Relaxed structures from a DFT study of Fe on Y's site in Y2O3 (Ia-3)

They can include metastable forms and reference structures, such as a clean host or a free molecule. Learned potentials proposed many of the starting structures, and made any amorphous part.

A periodic cell (FeO48Y31, charge +1, atomic moments summing to 3.9 μB), relaxed in r2SCAN with forces of up to 0.18 eV/Å left:
80
Lattice="0 0 -10.6087 0 10.6087 0 10.6087 0 0" pbc="T T T"
Y 2.639 2.987 -10.556
Y 7.978 2.272 -10.544
O 9.32 9.396 -9.815
O 3.833 1.392 -9.577
O 6.814 3.926 -9.563
O 1.487 6.742 -9.581
O 1.236 9.833 -9.353
O 6.355 6.834 -9.257
O 9.608 1.49 -9.217
O 1.038 3.848 -9.218
O 4.179 9.134 -9.24
O 6.69 1.027 -9.104
O 3.911 4.255 -9.118
O 9.237 6.446 -9.122
Y 0.031 8.005 -8.37
Y 5.319 2.665 -8.298
Y 8.353 0.031 -7.98
Y 2.985 0.052 -7.973
Y 2.302 5.334 -7.954
Y 7.612 5.334 -7.96
Y 0.012 2.655 -7.606
Y 5.278 7.97 -7.629
O 1.382 1.037 -6.776
O 9.231 4.272 -6.812
O 3.92 6.355 -6.796
O 9.573 9.13 -6.758
O 6.689 9.573 -6.824
O 4.245 1.497 -6.694
O 6.357 3.822 -6.689
O 1.03 6.836 -6.707
O 9.113 1.373 -6.359
O 6.782 6.698 -6.363
O 3.789 9.249 -6.364
O 1.511 3.938 -6.341
Y 5.302 0.001 -5.307
Y 10.606 0.003 -5.307
Y 2.651 2.304 -5.275
Y 7.961 2.992 -5.309
Y 5.304 5.304 -5.31
Y 10.606 5.3 -5.308
Y 2.651 7.618 -5.304
Y 7.955 8.305 -5.337
O 6.817 1.36 -4.252
O 3.825 3.913 -4.25
O 9.099 6.671 -4.274
O 1.488 9.234 -4.255
O 1.034 1.478 -3.857
O 9.576 3.774 -3.903
O 4.251 6.782 -3.923
O 6.362 9.114 -3.92
O 3.916 1.034 -3.789
O 6.685 4.253 -3.816
O 1.373 6.338 -3.807
O 9.227 9.57 -3.838
Y 5.326 2.635 -2.987
Y 10.593 7.953 -3.001
Y 2.986 5.273 -2.653
Y 8.306 5.275 -2.661
Y 2.252 10.579 -2.634
Y 7.623 10.559 -2.643
Y 5.287 7.946 -2.317
Y 10.577 2.599 -2.247
O 1.365 4.161 -1.491
O 6.694 6.351 -1.493
O 3.914 9.58 -1.507
O 6.428 1.474 -1.377
O 4.252 3.775 -1.359
O 9.566 6.759 -1.394
O 0.997 9.122 -1.393
O 9.374 0.77 -1.257
O 3.795 6.681 -1.053
O 9.121 3.864 -1.031
O 6.774 9.217 -1.039
O 1.291 1.216 -0.801
Y 7.967 7.623 -0.059
Y 2.626 8.332 -0.067
Y 5.304 0 -0.003
Y -0.001 5.306 -0.002
Y 5.301 5.303 0
Fe 10.608 10.606 -0.004

A periodic cell (FeO48Y31, charge +3), relaxed in r2SCAN:
80
Lattice="0 0 -10.6087 0 10.6087 0 10.6087 0 0" pbc="T T T"
Fe 0.004 0.009 -10.606
Y 7.978 2.258 -10.585
Y 2.658 2.999 -10.549
O 9.332 9.384 -9.854
O 3.844 1.389 -9.573
O 6.831 3.904 -9.576
O 1.487 6.75 -9.582
O 9.857 1.275 -9.385
O 6.359 6.818 -9.255
O 1.221 9.859 -9.338
O 1.036 3.845 -9.222
O 4.16 9.128 -9.244
O 6.749 1.03 -9.122
O 3.918 4.253 -9.114
O 9.239 6.445 -9.13
Y 0.024 7.98 -8.354
Y 5.338 2.666 -8.295
Y 2.996 0.06 -7.952
Y 7.63 5.327 -7.959
Y 8.347 10.58 -7.982
Y 2.314 5.341 -7.946
Y 0.061 2.66 -7.612
Y 5.279 7.956 -7.635
O 1.387 1.038 -6.765
O 9.252 4.25 -6.819
O 3.915 6.362 -6.789
O 9.577 9.117 -6.753
O 6.704 9.571 -6.838
O 4.251 1.496 -6.692
O 6.361 3.823 -6.695
O 1.034 6.833 -6.707
O 9.126 1.367 -6.449
O 1.496 3.919 -6.358
O 6.784 6.692 -6.367
O 3.791 9.252 -6.361
Y 2.664 2.315 -5.27
Y 7.955 2.978 -5.331
Y 5.304 5.305 -5.307
Y 10.607 5.305 -5.305
Y 2.65 7.63 -5.284
Y 7.942 8.291 -5.341
Y 5.304 10.607 -5.306
Y 10.608 10.606 -5.307
O 6.816 1.356 -4.252
O 9.111 6.688 -4.255
O 3.822 3.916 -4.249
O 1.481 9.24 -4.168
O 1.028 1.488 -3.859
O 9.571 3.773 -3.905
O 4.244 6.785 -3.92
O 6.355 9.112 -3.924
O 3.903 1.035 -3.779
O 6.689 4.244 -3.826
O 1.354 6.36 -3.794
O 9.219 9.57 -3.85
Y 5.325 2.651 -2.979
Y 10.547 7.953 -2.996
Y 2.975 5.279 -2.656
Y 8.289 5.271 -2.669
Y 7.612 10.546 -2.66
Y 2.256 0.021 -2.632
Y 10.579 2.628 -2.261
Y 5.271 7.943 -2.321
O 1.366 4.161 -1.484
O 6.686 6.356 -1.499
O 3.859 9.578 -1.494
O 6.445 1.482 -1.37
O 4.249 3.793 -1.358
O 9.568 6.76 -1.391
O 9.381 0.757 -1.279
O 0.766 9.328 -1.23
O 9.116 3.858 -1.033
O 3.773 6.705 -1.041
O 6.761 9.221 -1.041
O 1.275 1.224 -0.749
Y 7.951 7.615 -0.064
Y 5.302 -0.001 -0.003
Y 5.303 5.306 -0.002
Y 10.606 5.302 -0.002
Y 2.627 8.348 -0.033

A periodic cell (FeO48Y31, charge +3, atomic moments summing to 3.8 μB), relaxed in r2SCAN:
80
Lattice="0 0 -10.6087 0 10.6087 0 10.6087 0 0" pbc="T T T"
Fe 0.001 0.004 -10.607
Y 7.987 2.253 -10.586
Y 2.648 2.987 -10.546
O 9.328 9.371 -9.836
O 3.849 1.389 -9.57
O 6.831 3.911 -9.569
O 1.488 6.746 -9.577
O 9.836 1.277 -9.376
O 6.358 6.824 -9.254
O 1.233 9.838 -9.334
O 1.039 3.85 -9.222
O 4.163 9.126 -9.24
O 6.745 1.034 -9.122
O 3.92 4.255 -9.116
O 9.237 6.441 -9.128
Y 0.024 7.987 -8.358
Y 5.333 2.661 -8.298
Y 2.986 0.064 -7.961
Y 7.63 5.329 -7.966
Y 8.353 10.58 -7.99
Y 2.311 5.335 -7.949
Y 0.063 2.65 -7.623
Y 5.278 7.963 -7.633
O 1.388 1.041 -6.76
O 9.25 4.25 -6.826
O 3.919 6.365 -6.788
O 6.696 9.566 -6.836
O 4.254 1.495 -6.689
O 6.365 3.823 -6.691
O 1.04 6.832 -6.7
O 9.574 9.119 -6.748
O 9.125 1.371 -6.446
O 1.494 3.922 -6.356
O 6.784 6.689 -6.369
O 3.784 9.252 -6.362
Y 10.607 -0.001 -5.306
Y 2.659 2.312 -5.276
Y 7.963 2.977 -5.331
Y 5.303 5.304 -5.308
Y 10.607 5.305 -5.306
Y 2.644 7.63 -5.284
Y 7.948 8.296 -5.338
Y 5.303 10.607 -5.306
O 6.823 1.356 -4.252
O 9.111 6.686 -4.257
O 3.822 3.919 -4.245
O 1.482 9.237 -4.171
O 1.033 1.488 -3.865
O 9.566 3.776 -3.914
O 4.242 6.785 -3.922
O 6.353 9.112 -3.925
O 9.218 9.567 -3.852
O 3.911 1.042 -3.778
O 6.688 4.243 -3.827
O 1.356 6.359 -3.787
Y 5.329 2.645 -2.981
Y 10.545 7.961 -2.989
Y 8.295 5.273 -2.663
Y 7.622 10.545 -2.651
Y 2.251 0.024 -2.624
Y 2.976 5.279 -2.648
Y 10.579 2.62 -2.257
Y 5.273 7.948 -2.315
O 1.37 4.164 -1.485
O 6.685 6.355 -1.499
O 3.862 9.575 -1.492
O 6.44 1.482 -1.373
O 4.248 3.785 -1.359
O 9.566 6.759 -1.392
O 9.37 0.776 -1.282
O 0.778 9.326 -1.242
O 9.118 3.863 -1.036
O 3.774 6.697 -1.045
O 6.758 9.219 -1.044
O 1.275 1.234 -0.772
Y 7.96 7.622 -0.065
Y 5.304 5.305 -0.003
Y 10.607 5.304 -0.003
Y 2.618 8.355 -0.032
Y 5.303 10.607 -0.002

A periodic cell (FeO48Y31, charge -3, atomic moments summing to 2.2 μB), relaxed in r2SCAN with forces of up to 0.19 eV/Å left:
80
Lattice="0 0 -10.6087 0 10.6087 0 10.6087 0 0" pbc="T T T"
Y 2.536 2.906 -10.488
Fe 0.647 0.657 -9.925
O 3.973 1.411 -9.621
O 6.794 3.913 -9.594
O 1.484 6.721 -9.568
O 8.885 9.076 -9.38
O 9.529 1.509 -9.278
O 0.989 3.978 -9.199
O 6.303 6.769 -9.242
O 4.267 9.148 -9.227
O 6.719 1.044 -9.126
O 3.912 4.26 -9.088
O 9.213 6.301 -9.145
O 1.345 9.531 -9.11
Y 10.555 8.007 -8.35
Y 5.332 2.645 -8.327
Y 2.906 0.122 -8.071
Y 8.327 0.001 -7.995
Y 2.283 5.335 -7.965
Y 7.616 5.281 -7.981
Y 0.125 2.536 -7.706
Y 5.29 7.985 -7.627
O 9.222 4.254 -6.814
O 3.926 6.357 -6.799
O 6.676 9.578 -6.804
O 4.26 1.522 -6.696
O 6.356 3.81 -6.684
O 1.018 6.8 -6.698
O 1.415 0.987 -6.628
O 9.581 9.115 -6.642
O 1.521 3.913 -6.352
O 6.787 6.679 -6.365
O 3.797 9.223 -6.357
O 9.149 1.384 -6.348
Y 10.587 0.001 -5.264
Y 2.645 2.283 -5.274
Y 7.986 2.983 -5.321
Y 5.298 5.299 -5.313
Y 10.597 5.274 -5.348
Y 2.63 7.619 -5.327
Y 7.949 8.299 -5.323
Y 5.262 10.597 -5.335
O 6.767 1.37 -4.308
O 3.811 3.928 -4.255
O 9.084 6.646 -4.304
O 1.463 9.215 -4.313
O 6.309 9.085 -3.965
O 1.042 1.485 -3.888
O 9.577 3.809 -3.935
O 4.247 6.787 -3.932
O 3.912 1.017 -3.811
O 6.679 4.246 -3.825
O 1.37 6.303 -3.843
O 9.196 9.524 -3.803
Y 5.28 2.632 -2.993
Y 0.002 7.933 -3.014
Y 7.597 0.004 -2.676
Y 8.299 5.289 -2.662
Y 2.984 5.29 -2.626
Y 2.26 10.555 -2.6
Y -0.001 2.617 -2.282
Y 5.289 7.948 -2.312
O 9.067 1.239 -1.734
O 1.384 4.265 -1.462
O 6.646 6.308 -1.526
O 1.24 8.876 -1.543
O 3.972 9.582 -1.495
O 6.294 1.466 -1.397
O 4.251 3.795 -1.386
O 9.523 6.808 -1.413
O 1.503 1.342 -1.074
O 6.805 9.198 -1.087
O 9.115 3.973 -1.027
O 3.809 6.676 -1.034
Y 8.003 2.264 -0.06
Y 0 5.348 -0.023
Y 5.272 5.263 -0.013
Y 7.934 7.599 0
Y 2.619 8.326 -0.003
Y 5.344 10.589 -0.001

A periodic cell (FeO48Y31, charge -3, atomic moments summing to 3.6 μB), relaxed in r2SCAN with forces of up to 0.14 eV/Å left:
80
Lattice="0 0 -10.6087 0 10.6087 0 10.6087 0 0" pbc="T T T"
Y 7.936 7.611 -10.606
Y 2.537 2.901 -10.462
Fe 0.524 0.548 -9.965
O 3.984 1.395 -9.667
O 6.793 3.917 -9.598
O 1.487 6.73 -9.566
O 8.905 9.102 -9.389
O 9.544 1.526 -9.283
O 0.935 3.979 -9.208
O 6.306 6.777 -9.244
O 4.271 9.145 -9.227
O 6.726 1.049 -9.126
O 3.909 4.284 -9.111
O 9.217 6.326 -9.139
O 1.371 9.571 -9.149
Y 10.565 8.014 -8.352
Y 5.317 2.651 -8.34
Y 8.316 0.005 -7.982
Y 2.937 0.149 -8.042
Y 2.27 5.316 -7.966
Y 7.618 5.286 -7.985
Y 0.161 2.534 -7.678
Y 5.28 7.979 -7.627
O 9.216 4.266 -6.812
O 3.914 6.346 -6.8
O 6.679 9.569 -6.805
O 4.294 1.502 -6.692
O 6.346 3.812 -6.697
O 1.013 6.804 -6.703
O 1.42 0.929 -6.6
O 9.582 9.114 -6.644
O 6.783 6.677 -6.366
O 9.154 1.379 -6.349
O 1.502 3.912 -6.323
O 3.8 9.22 -6.346
Y 2.649 2.272 -5.281
Y 7.984 2.984 -5.335
Y 5.294 5.294 -5.317
Y 10.588 5.278 -5.347
Y 2.625 7.617 -5.323
Y 7.952 8.292 -5.322
Y 5.27 10.589 -5.326
Y 10.585 -0.001 -5.249
O 6.779 1.366 -4.307
O 3.814 3.917 -4.263
O 9.085 6.652 -4.297
O 1.467 9.214 -4.289
O 6.32 9.081 -3.963
O 1.041 1.492 -3.884
O 9.564 3.812 -3.938
O 4.245 6.783 -3.936
O 3.913 1.013 -3.806
O 6.677 4.245 -3.832
O 1.368 6.304 -3.838
O 9.2 9.515 -3.797
Y 5.286 2.627 -2.994
Y 0.007 7.935 -2.999
Y 7.611 0.004 -2.674
Y 8.291 5.296 -2.667
Y 2.982 5.275 -2.628
Y 2.256 10.57 -2.589
Y 10.607 2.632 -2.29
Y 5.293 7.947 -2.323
O 9.089 1.228 -1.711
O 1.379 4.273 -1.462
O 6.649 6.317 -1.528
O 1.228 8.897 -1.515
O 3.975 9.58 -1.499
O 6.313 1.464 -1.4
O 4.265 3.795 -1.393
O 9.517 6.815 -1.409
O 1.47 1.361 -1.063
O 6.813 9.198 -1.094
O 9.107 3.981 -1.034
O 3.811 6.674 -1.049
Y 7.995 2.279 -0.063
Y 5.273 5.266 -0.022
Y 0.001 5.354 -0.027
Y 2.642 8.315 -0.011
Y 5.357 10.581 0

A periodic cell (FeO48Y31, charge -2, atomic moments summing to 3.1 μB), relaxed in r2SCAN with forces of up to 0.19 eV/Å left:
80
Lattice="0 0 -10.6087 0 10.6087 0 10.6087 0 0" pbc="T T T"
Y 2.616 2.967 -10.55
Fe 0.626 0.525 -10.033
O 3.925 1.404 -9.598
O 6.801 3.909 -9.591
O 1.481 6.711 -9.562
O 8.9 9.079 -9.381
O 9.56 1.482 -9.262
O 1.026 3.896 -9.228
O 6.312 6.771 -9.243
O 4.256 9.143 -9.223
O 6.709 1.043 -9.124
O 3.921 4.264 -9.102
O 9.223 6.29 -9.14
O 1.329 9.57 -9.089
Y 5.334 2.648 -8.323
Y 10.544 7.989 -8.339
Y 2.967 0.077 -8.021
Y 2.287 5.325 -7.964
Y 7.614 5.284 -7.981
Y 8.312 10.598 -7.989
Y 0.064 2.582 -7.673
Y 5.298 7.972 -7.626
O 9.23 4.239 -6.825
O 3.922 6.354 -6.803
O 6.669 9.574 -6.796
O 1.393 1.016 -6.706
O 4.258 1.512 -6.692
O 6.353 3.809 -6.685
O 1.021 6.798 -6.7
O 9.582 9.115 -6.642
O 1.506 3.915 -6.357
O 6.789 6.676 -6.365
O 3.79 9.233 -6.371
O 9.138 1.387 -6.348
Y 10.589 0.001 -5.277
Y 2.642 2.288 -5.283
Y 7.971 2.984 -5.313
Y 5.298 5.3 -5.313
Y 10.595 5.288 -5.34
Y 2.629 7.619 -5.326
Y 7.95 8.3 -5.317
Y 5.27 10.596 -5.316
O 6.765 1.371 -4.3
O 3.806 3.926 -4.26
O 9.088 6.654 -4.296
O 1.475 9.23 -4.307
O 6.313 9.089 -3.957
O 1.044 1.487 -3.894
O 9.569 3.816 -3.941
O 4.247 6.795 -3.937
O 3.901 1.022 -3.804
O 6.674 4.249 -3.821
O 1.37 6.314 -3.846
O 9.205 9.536 -3.809
Y 5.287 2.63 -2.999
Y 0.004 7.943 -3.006
Y 7.604 0.005 -2.668
Y 8.298 5.294 -2.66
Y 2.986 5.306 -2.643
Y 2.248 10.563 -2.597
Y 10.589 2.635 -2.299
Y 5.289 7.958 -2.311
O 9.084 1.229 -1.714
O 1.393 4.265 -1.478
O 6.65 6.319 -1.527
O 1.227 8.901 -1.52
O 3.958 9.59 -1.49
O 6.296 1.474 -1.389
O 4.243 3.795 -1.382
O 9.537 6.801 -1.406
O 6.8 9.205 -1.077
O 1.456 1.372 -1.013
O 9.117 3.967 -1.026
O 3.811 6.678 -1.034
Y 8.009 2.255 -0.049
Y 0.002 5.332 -0.024
Y 5.295 5.278 -0.015
Y 7.943 7.605 -0.001
Y 2.625 8.309 -0.008
Y 5.337 10.594 -0.005

A periodic cell (FeO48Y31, atomic moments summing to 4.9 μB), relaxed in r2SCAN:
80
Lattice="0 0 -10.6087 0 10.6087 0 10.6087 0 0" pbc="T T T"
Y 8.003 2.251 -10.591
Y 2.634 2.98 -10.588
O 9.208 9.288 -9.695
O 3.835 1.386 -9.569
O 6.817 3.916 -9.573
O 1.491 6.715 -9.58
O 9.69 1.399 -9.289
O 1.041 3.836 -9.225
O 6.351 6.813 -9.244
O 4.224 9.122 -9.238
O 1.318 9.694 -9.214
O 6.714 1.031 -9.118
O 3.925 4.262 -9.112
O 9.235 6.383 -9.125
Y 0.019 8.004 -8.361
Y 5.32 2.655 -8.308
Y 2.98 0.022 -7.978
Y 2.302 5.322 -7.956
Y 7.617 5.315 -7.968
Y 8.356 10.587 -8.006
Y 0.022 2.634 -7.631
Y 5.293 7.965 -7.621
O 1.386 1.041 -6.775
O 9.239 4.255 -6.817
O 3.92 6.356 -6.794
O 6.691 9.57 -6.821
O 4.26 1.499 -6.685
O 6.355 3.816 -6.69
O 1.038 6.819 -6.696
O 9.577 9.115 -6.717
O 9.121 1.373 -6.386
O 6.79 6.686 -6.358
O 3.794 9.24 -6.356
O 1.498 3.926 -6.349
Y 5.302 -0.001 -5.307
Y 10.607 0 -5.307
Y 2.655 2.303 -5.289
Y 7.964 2.989 -5.316
Y 5.302 5.303 -5.308
Y 10.607 5.305 -5.308
Y 2.643 7.619 -5.296
Y 7.952 8.304 -5.325
O 6.812 1.367 -4.259
O 3.815 3.922 -4.255
O 9.108 6.682 -4.264
O 1.484 9.236 -4.23
O 1.03 1.492 -3.896
O 9.57 3.79 -3.918
O 4.253 6.792 -3.925
O 6.347 9.109 -3.928
O 3.915 1.039 -3.792
O 6.685 4.253 -3.82
O 1.367 6.352 -3.798
O 9.221 9.566 -3.838
Y 5.314 2.643 -2.993
Y 10.587 7.973 -2.981
Y 8.304 5.285 -2.658
Y 2.249 0.019 -2.607
Y 2.989 5.295 -2.645
Y 7.628 10.587 -2.636
Y 10.586 2.604 -2.253
Y 5.285 7.954 -2.306
O 1.372 4.224 -1.49
O 6.682 6.347 -1.502
O 3.893 9.578 -1.495
O 9.289 0.913 -1.398
O 6.382 1.486 -1.375
O 4.254 3.794 -1.371
O 9.563 6.773 -1.389
O 0.918 9.208 -1.325
O 9.116 3.893 -1.032
O 3.79 6.693 -1.04
O 6.772 9.222 -1.045
O 1.398 1.321 -0.919
Y 5.303 -0.001 -0.003
Fe 10.607 0.002 0.001
Y -0.001 5.305 -0.004
Y 5.303 5.303 -0.004
Y 7.972 7.628 -0.024
Y 2.602 8.357 -0.025

A periodic cell (FeO48Y31, charge +2, atomic moments summing to 2.9 μB), relaxed in r2SCAN with forces of up to 0.12 eV/Å left:
80
Lattice="0 0 -10.6087 0 10.6087 0 10.6087 0 0" pbc="T T T"
Y 7.983 2.254 -10.582
Y 2.651 2.991 -10.547
O 9.335 9.374 -9.845
O 3.85 1.39 -9.573
O 6.829 3.91 -9.572
O 1.489 6.746 -9.578
O 9.817 1.287 -9.365
O 6.357 6.822 -9.255
O 1.236 9.836 -9.335
O 1.038 3.852 -9.221
O 4.165 9.127 -9.239
O 6.742 1.032 -9.12
O 3.919 4.254 -9.115
O 9.237 6.443 -9.128
Y 0.026 7.984 -8.359
Y 5.335 2.664 -8.297
Y 2.989 0.064 -7.96
Y 7.624 5.326 -7.961
Y 8.355 10.586 -7.986
Y 2.312 5.336 -7.945
Y 0.06 2.653 -7.62
Y 5.282 7.961 -7.627
O 1.387 1.04 -6.759
O 9.25 4.25 -6.824
O 3.917 6.364 -6.788
O 9.575 9.12 -6.751
O 6.697 9.571 -6.833
O 4.252 1.496 -6.69
O 6.362 3.824 -6.693
O 1.036 6.832 -6.702
O 9.124 1.371 -6.441
O 1.496 3.922 -6.355
O 6.783 6.69 -6.366
O 3.785 9.252 -6.361
Y -0.001 0 -5.306
Y 5.303 0 -5.307
Y 2.664 2.313 -5.273
Y 7.957 2.984 -5.328
Y 5.303 5.304 -5.307
Y 10.607 5.305 -5.307
Y 2.649 7.624 -5.286
Y 7.942 8.295 -5.341
O 6.821 1.356 -4.253
O 9.11 6.687 -4.258
O 3.824 3.918 -4.247
O 1.483 9.237 -4.172
O 1.031 1.489 -3.863
O 9.57 3.777 -3.912
O 4.244 6.784 -3.921
O 6.354 9.112 -3.923
O 9.219 9.569 -3.855
O 3.91 1.038 -3.78
O 6.689 4.245 -3.827
O 1.356 6.357 -3.79
Y 5.325 2.648 -2.986
Y 10.546 7.955 -2.995
Y 2.983 5.282 -2.652
Y 8.294 5.272 -2.668
Y 7.617 10.545 -2.655
Y 2.252 0.023 -2.627
Y 10.58 2.625 -2.255
Y 5.271 7.944 -2.316
O 1.37 4.165 -1.486
O 6.687 6.354 -1.499
O 3.864 9.576 -1.494
O 6.441 1.481 -1.374
O 4.249 3.786 -1.359
O 9.568 6.756 -1.393
O 9.371 0.771 -1.279
O 0.787 9.322 -1.247
O 9.117 3.862 -1.035
O 3.777 6.698 -1.041
O 6.756 9.217 -1.041
O 1.272 1.235 -0.772
Y 7.954 7.616 -0.066
Y 5.304 -0.001 -0.002
Y 5.304 5.304 -0.003
Y 10.607 5.304 -0.002
Y 2.623 8.355 -0.031
Fe 10.607 10.608 -0.004

A periodic cell (FeO48Y31, charge -1, atomic moments summing to 3.9 μB), relaxed in r2SCAN with forces of up to 0.13 eV/Å left:
80
Lattice="0 0 -10.6087 0 10.6087 0 10.6087 0 0" pbc="T T T"
Y 0.024 0.021 -10.597
Y 2.671 8.32 -10.59
Y 5.262 0.002 -10.547
O 3.969 1.536 -9.777
O 6.799 3.934 -9.584
O 1.489 6.689 -9.567
O 9.132 9.235 -9.568
O 4.257 9.055 -9.25
O 9.579 1.495 -9.227
O 1.035 3.817 -9.236
O 6.357 6.811 -9.229
O 6.717 1.032 -9.104
O 3.918 4.314 -9.118
O 9.237 6.35 -9.123
O 1.39 9.577 -9.074
Y 5.264 2.616 -8.325
Y 0.002 7.953 -8.294
Y 2.3 5.302 -7.966
Y 7.607 5.306 -7.965
Y 8.315 10.606 -7.956
Y 0.039 2.625 -7.619
Y 5.28 7.994 -7.631
Fe 2.547 10.163 -7.641
O 1.447 0.947 -6.819
O 9.257 4.246 -6.825
O 3.908 6.372 -6.805
O 6.681 9.573 -6.806
O 6.383 3.856 -6.706
O 1.024 6.77 -6.681
O 9.553 9.098 -6.676
O 4.409 1.673 -6.551
O 1.501 3.896 -6.355
O 6.789 6.694 -6.35
O 3.755 9.277 -6.364
O 9.15 1.373 -6.349
Y 5.29 0.048 -5.359
Y 2.699 2.289 -5.333
Y 7.947 2.998 -5.331
Y 5.297 5.299 -5.332
Y 10.607 5.286 -5.308
Y 2.635 7.618 -5.316
Y 7.936 8.303 -5.302
Y 0.016 10.584 -5.302
O 6.808 1.384 -4.273
O 3.801 3.936 -4.265
O 9.111 6.674 -4.266
O 1.491 9.22 -4.236
O 1.038 1.484 -3.942
O 9.554 3.803 -3.937
O 4.26 6.814 -3.943
O 6.338 9.129 -3.936
O 3.925 1.035 -3.792
O 6.678 4.267 -3.828
O 1.371 6.35 -3.825
O 9.232 9.559 -3.808
Y 5.306 2.651 -2.998
Y 10.604 7.955 -2.99
Y 7.598 0.005 -2.65
Y 3.005 5.32 -2.664
Y 8.293 5.297 -2.658
Y 2.308 0.005 -2.643
Y 10.608 2.647 -2.318
Y 5.301 7.978 -2.311
O 9.241 1.032 -1.486
O 1.366 4.281 -1.527
O 6.684 6.353 -1.503
O 3.92 9.567 -1.496
O 6.366 1.496 -1.392
O 4.273 3.855 -1.407
O 9.561 6.793 -1.384
O 1.031 9.122 -1.36
O 1.484 1.395 -1.057
O 6.807 9.226 -1.054
O 9.114 3.921 -1.05
O 3.807 6.699 -1.048
Y 7.944 2.3 -0.001
Y 2.676 3.011 -0.015
Y -0.001 5.303 -0.007
Y 5.304 5.316 -0.001
Y 7.956 7.621 -0.005

A periodic cell (FeO48Y31, charge +1, atomic moments summing to 3.9 μB), relaxed in r2SCAN with forces of up to 0.21 eV/Å left:
80
Lattice="0 0 -10.6087 0 10.6087 0 10.6087 0 0" pbc="T T T"
Y 0.048 0.024 -10.562
Y 2.603 2.994 -10.595
Y 7.964 7.625 -10.606
Y 2.63 8.356 -10.568
O 6.788 3.938 -9.561
O 1.498 6.697 -9.565
O 9.136 9.247 -9.569
O 3.595 1.226 -9.318
O 9.555 1.501 -9.227
O 1.029 3.828 -9.24
O 6.294 6.848 -9.238
O 6.657 1.054 -9.119
O 3.916 4.213 -9.113
O 9.216 6.37 -9.115
O 4.198 9.308 -9.094
O 1.448 9.607 -9.068
Y 5.303 2.651 -8.281
Y 0.034 7.989 -8.3
Y 8.304 0.002 -7.957
Y 2.299 5.303 -7.962
Y 7.621 5.305 -7.959
Fe 3.201 10.6 -7.957
Y 0.053 2.61 -7.628
Y 5.304 7.959 -7.615
O 1.526 0.954 -6.898
O 4.267 1.372 -6.752
O 9.229 4.235 -6.819
O 3.917 6.393 -6.806
O 6.659 9.557 -6.796
O 6.321 3.785 -6.682
O 1.032 6.777 -6.685
O 9.556 9.107 -6.693
O 3.602 9.395 -6.574
O 1.505 3.896 -6.361
O 6.784 6.683 -6.36
O 9.175 1.362 -6.35
Y 2.666 2.255 -5.352
Y 0.067 10.569 -5.363
Y 7.976 2.983 -5.318
Y 5.298 5.309 -5.299
Y 10.603 5.28 -5.317
Y 2.605 7.607 -5.324
Y 7.968 8.294 -5.304
Y 5.32 10.607 -5.297
O 6.786 1.36 -4.287
O 3.809 3.914 -4.277
O 9.121 6.676 -4.268
O 1.522 9.215 -4.25
O 1.055 1.482 -3.97
O 9.561 3.801 -3.933
O 4.244 6.824 -3.943
O 6.339 9.11 -3.925
O 3.935 1.022 -3.834
O 6.681 4.256 -3.823
O 1.384 6.344 -3.838
O 9.249 9.569 -3.828
Y 5.294 2.657 -3.009
Y 0.001 7.956 -2.992
Y 2.309 -0.001 -2.655
Y 7.63 -0.001 -2.654
Y 2.992 5.305 -2.653
Y 8.295 5.304 -2.657
Y -0.001 2.644 -2.326
Y 5.286 7.957 -2.296
O 9.238 1.044 -1.486
O 1.383 4.256 -1.479
O 6.673 6.354 -1.492
O 6.331 1.497 -1.375
O 4.244 3.785 -1.365
O 9.556 6.808 -1.384
O 1.048 9.118 -1.356
O 3.925 9.587 -1.446
O 1.515 1.386 -1.062
O 9.12 3.929 -1.05
O 3.801 6.698 -1.028
O 6.769 9.255 -1.013
Y 5.316 0.02 -0.009
Y 7.965 2.32 -0.002
Y 5.29 5.3 -0.007
Y 10.598 5.323 -0.001

A periodic cell (FeO48Y31, charge +3), relaxed in r2SCAN with forces of up to 0.15 eV/Å left:
80
Lattice="0 0 -10.6087 0 10.6087 0 10.6087 0 0" pbc="T T T"
Y 7.981 7.61 -10.607
Y 2.7 8.305 -10.591
O 9.208 9.23 -9.554
O 6.785 3.916 -9.544
O 1.493 6.734 -9.536
O 3.402 1.11 -9.153
O 9.546 1.493 -9.234
O 1.022 3.847 -9.244
O 6.324 6.816 -9.24
O 4.221 9.232 -9.181
O 6.64 1.039 -9.111
O 3.913 4.135 -9.095
O 9.23 6.362 -9.094
O 1.589 9.712 -8.908
Y 10.606 7.923 -8.261
Y 5.33 2.628 -8.223
Y 2.308 5.293 -7.957
Y 7.618 5.293 -7.959
Fe 2.846 10.599 -7.96
Y 8.311 10.597 -7.957
Y 10.603 2.662 -7.652
Y 5.324 7.96 -7.688
O 1.594 0.876 -7.019
O 9.23 4.227 -6.82
O 3.915 6.442 -6.818
O 3.396 9.473 -6.766
O 6.638 9.546 -6.802
O 4.227 1.365 -6.727
O 6.328 3.774 -6.671
O 1.023 6.738 -6.669
O 9.546 9.093 -6.678
O 9.206 1.356 -6.356
O 1.492 3.85 -6.38
O 6.786 6.673 -6.373
Y 5.366 0.039 -5.299
Y 2.699 2.281 -5.322
Y 7.982 2.979 -5.305
Y 5.309 5.319 -5.302
Y 10.598 5.261 -5.299
Y 2.581 7.56 -5.297
Y 7.95 8.263 -5.304
Y 0.001 10.543 -5.297
O 6.804 1.351 -4.293
O 3.813 3.909 -4.281
O 9.132 6.67 -4.254
O 1.543 9.214 -4.268
O 1.066 1.467 -3.988
O 9.563 3.787 -3.926
O 4.242 6.814 -3.945
O 6.348 9.118 -3.927
O 3.955 1.019 -3.832
O 6.681 4.251 -3.828
O 1.393 6.338 -3.829
O 9.266 9.567 -3.82
Y 5.307 2.653 -2.995
Y 0.004 7.942 -2.966
Y 3.015 5.295 -2.652
Y 8.291 5.295 -2.652
Y 2.341 10.596 -2.652
Y 7.633 10.598 -2.65
Y 0.005 2.648 -2.337
Y 5.308 7.933 -2.312
O 9.267 1.027 -1.484
O 1.394 4.252 -1.477
O 6.681 6.335 -1.474
O 3.957 9.568 -1.469
O 6.346 1.472 -1.377
O 4.243 3.773 -1.361
O 9.563 6.803 -1.377
O 1.068 9.118 -1.315
O 1.545 1.373 -1.038
O 9.131 3.919 -1.049
O 3.816 6.678 -1.024
O 6.804 9.237 -1.01
Y 0.005 0.042 -0.003
Y 7.952 2.324 0.001
Y 2.579 3.029 -0.011
Y 5.307 5.269 -0.001
Y 10.597 5.325 -0.006
Y 5.369 10.552 -0.006
